Simulation summary

compound  space group  case  measured  theory  V/N [A^3/atom]
TaNb2  #227  -  -  r2SCAN  19
NaLiSe  #131  -  -  HSE06  22
HfZrTi2S8  #156  -  -  SCAN+rVV10  21
Zn4STe3  #121  -  -  r2SCAN  26
Ca3MgN  Pm-3m  -  -  PBEsol  24
D019 Fe3Ga  -  +1.6% uniaxial strain along [0001]  unstrained Fe3Ga (Pm-3m): volume = 12.67 Å³/atom (diffraction)  PBEsol  12
Sc4Te7Se  #1  -  -  r2SCAN  30
VIrO4  #65  -  -  PBEsol  10
TiRhCu  #15  -  -  HSE06  14
BaPtTe6  P-1  -  -  MS0  42
VTi2W3  P4/mmm  -  -  MACE-MPA-0 (machine-learned potential)  16
La6MnZnN2  #139  -  -  LDA  22
MgZrZn  #129  -  -  SOGGA11  21
Al6PAs5  #21  -0.75% biaxial strain in the (001) plane  -  PBEsol  22
Sc4Al3Ga  #8  -  -  PET-OMat-S (machine-learned potential)  20
LiRu2B2  #127  -  -  r2SCAN  10